Compound; Space group; System; Functional; Remark; Result; measured
rock-salt ScAs; Fm-3m; -1.2% biaxial strain in the (001) plane; DFT (r2SCAN); -; "lowest optical phonon at the zone centre (negative if imaginary) 228.0 cm⁻¹; resistivity from phonons at 300 K (in the basal plane) 15.39 μΩ cm; resistivity from phonons at 300 K (along c) 17.04 μΩ cm; electron-phonon coupling constant λ 0.100; electrons' mean free path at 300 K 32.30 nm"; unstrained ScAs (Fm-3m): resistivity = 219 μΩ cm (powder, 300 K, four-lead)
GaBAs₂; R3m, rhombohedral; -0.75% (0001) biaxial strain; DFT (r2SCAN); -; "lattice constant a 3.669 Å; lattice constant c 18.45 Å; density 5.338 g/cm³; mean distance to the nearest neighbour 2.173 Å; shortest distance from As to its first shell of neighbours 2.069 Å; longest distance from As to its first shell of neighbours 2.435 Å"; -
zinc-blende ZnS; F-43m; at 12 GPa; GW (G0W0@PBEsol); -; computed smallest direct gap 3.904 eV; ZnS (zincblende, F-43m) at ambient pressure: band gap = 3.8 eV (direct)
bct Sn; I4/mmm; -; WC; -; "resistivity times mean free path, ρλ (in the basal plane) 5.994 10⁻¹⁶ Ω m²; resistivity times mean free path, ρλ (along c) 6.467 10⁻¹⁶ Ω m²"; -
D022-TiGa3; I4/mmm; -0.5% biaxial strain in the (001) plane; DFT (r2SCAN); -; volume 15.3 Å³ per atom; unstrained TiGa3 (I4/mmm): volume = 15.67 Å³/atom (diffraction)
Zr2NbCN2; P3m1; -; DFT (PBEsol); -; "lowest optical phonon at the zone centre (negative if imaginary) 142.9 cm⁻¹; resistivity from phonons at 300 K (in the basal plane) 26.86 μΩ cm; resistivity from phonons at 300 K (along c) 22.90 μΩ cm; electron-phonon coupling constant λ 0.861; electrons' mean free path at 300 K 4.082 nm"; -
Mo3Ru2Al; P4/mmm; -; DFT (r2SCAN); -; resistivity times mean free path, ρλ (along c) 22.73 10⁻¹⁶ Ω m²; -
fcc Cu; -; -1.6% (001) biaxial strain; vdW-DF-cx; -; "density of states within about 0.2 eV of the Fermi level 0.285 states/eV per atom; mean Fermi velocity 11.36 10⁵ m/s; Drude plasma energy (mean over directions) 9.300 eV; Drude plasma energy (in the basal plane) 9.284 eV; Drude plasma energy (along c) 9.333 eV; resistivity times mean free path, ρλ (mean over directions) 6.494 10⁻¹⁶ Ω m²"; unstrained Cu (Fm-3m): plasma energy = 9.3 eV (bulk, Drude parameter), plasma energy = 9.3 eV (optical constants), plasma energy = 8.9 eV
A15 IrTi₃; -; -; DFT (LDA); -; density of states within about 0.2 eV of the Fermi level 1.343 states/eV per atom; -
B2 AlIr; Pm3̄m, cubic; -; DFT (PBEsol); -; "mean Fermi velocity 3.947 10⁵ m/s; Drude plasma energy (mean over directions) 4.354 eV; resistivity times mean free path, ρλ (mean over directions) 23.29 10⁻¹⁶ Ω m²"; -
orthorhombic FeS₂; -; -; DFT (PBEsol); -; "density 5.103 g/cm³; mean distance to the nearest neighbour 2.195 Å; lattice constant a 4.370 Å; lattice constant b 5.338 Å; lattice constant c 3.347 Å; mean distance from the S site to its 3 nearest neighbours 2.206 Å"; density = 4.8 g/cm³ (marcasite), a = 4.447, b = 5.429, c = 3.385 Å (marcasite, single crystal, 160 K, Pnnm setting, single-crystal X-ray diffraction, on the paper's own axes)
CoCuIn2; Fm-3m; -; DFT (PBEsol); -; elastic Debye temperature 267.8 K; -
NbTa₂CN₂; P6̄m2, hexagonal; -; PET-MAD-S 1.6 (machine-learned potential); without LO-TO splitting; top optical phonon 699 cm⁻¹; -
rock-salt LaP; -; -; DFT (PBE); -; volume 27.7 Å³ per atom; volume = 27.18 Å³/atom (diffraction)
LuNi2Ga2; I4/mmm; on the lattice of LuNi2Si2; DFT (LDA); -; computed band gap 0.00 eV; -
CaRbAs; P4/nmm, tetragonal; -; rev-vdW-DF2; -; energy of formation -0.87 eV per atom; -